Compound	Space group	Case	Functional	Remark	Mean atomic volume [Å3/atom]	experiment
MnPtPdNi	Pmmm, no. 47	-	DFT (PBEsol)	-	13.2	-
Cd2AsCl	P3m1	-	DFT (PBE)	-	31.6	-
AgPd	P3m1	2 + 2 superlattice	MACE-MPA-0 (machine-learned potential)	-	16.7	-
Ti4CoNiCu2	P21/m	2 + 2 superlattice	PET-OMat-S (machine-learned potential)	-	13.9	-
Sn6SiGe	P-4m2	3 + 3 superlattice	PET-MAD-S 1.6 (machine-learned potential)	-	31.8	-
SiGeC6	P-4m2, no. 115	m/n superlattice, m = 1, n = 1	DFT (PBE)	-	8.4	-
ZnCdTe2	P3m1, no. 156	m/n superlattice, m = 4, n = 4	DFT (PBE)	-	32.9	-
BaNiPdAs2	P21/m	1 + 1 superlattice	PET-OMat-S (machine-learned potential)	-	21.8	-
InGaSeS	Pm	3 + 3 superlattice	DFT (PBEsol)	-	22.3	-
HfNbCN	R3m	-	DFT (PBE)	-	11.6	-
Si2CGe	Pmn21	-	DFT (PBE)	-	15.8	-
B2PSb	R3m, no. 160	-	PET-OMAD-S (machine-learned potential)	-	14.6	-
HfSi2C3	P63mc, no. 186	-	DFT (PBEsol)	-	12.0	-
V4C2AsP	P-6m2, no. 187	m/n superlattice, m = 1, n = 1	PET-OMAD-S (machine-learned potential)	-	11.2	-
RuIr	P4/mmm, no. 123	m/n superlattice, m = 1, n = 1	DFT (PBE)	-	14.1	-
ZrTi2VSi2Ge2	Pmm2, no. 25	m/n superlattice, m = 1, n = 1	DFT (PBEsol)	-	15.3	-
CoPtNi	P3m1, no. 156	-	DFT (PBEsol)	-	12.3	-
YBiO2Cl2	P21/m, no. 11	m/n superlattice, m = 2, n = 2	DFT-LDA	-	17.0	-
Li2BiSbS4	Pmma	2 + 2 superlattice	MACE-MPA-0 (machine-learned potential)	-	22.1	-
Fe6NiPt	P4/mmm, no. 123	m/n superlattice, m = 1, n = 1	EAM (force field)	doubtful: it relaxed to a cell whose proportions differ from the given one's by over 8%	11.5	-
elemental antimony (Sb)	P6/mmm, no. 191	-	revPBE	-	29.5	Sb (R-3m): volume = 29.96 Å³/atom (4 K, diffraction)
4H-ZnSe	P63mc	-	DFT (PBEsol)	-	22.4	ZnSe (F-43m): volume = 22.76 Å³/atom (diffraction)
chalcopyrite AISe	I-42d, no. 122	-	r2SCAN meta-GGA	-	28.1	volume = 27.00 Å³/atom (diffraction)
SnGeSi6	P3m1, no. 156	m/n superlattice, m = 3, n = 3	DFT (PBEsol)	-	21.9	-
cubic BaTiO3	Pm-3m	-	DFT (PBE)	-	13.1	volume = 12.86 Å³/atom (diffraction)
SnGeSi4	I-4m2, no. 119	m/n superlattice, m = 1, n = 1	PET-OMat-S (machine-learned potential)	-	23.2	-
Ni4SiGe3	Pm, no. 6	-	DFT (PBE)	-	13.4	-
cubic strontium titanium trioxide	-	-	DFT (PBEsol)	-	11.8	volume = 11.91 Å³/atom (diffraction)
K4Ag2AsP	C2/m, no. 12	m/n superlattice, m = 2, n = 2	PET-OMAD-S (machine-learned potential)	-	28.1	-
K2PtSe2	Immm, no. 71	-	DFT (PBE)	-	28.3	-
Si3GeSn2	Cm, no. 8	-	MACE-MPA-0 (machine-learned potential)	-	25.1	-
antifluorite dirubidium selenide	Fm-3m, no. 225	-	DFT (PBEsol)	-	42.0	volume = 42.97 Å³/atom (diffraction)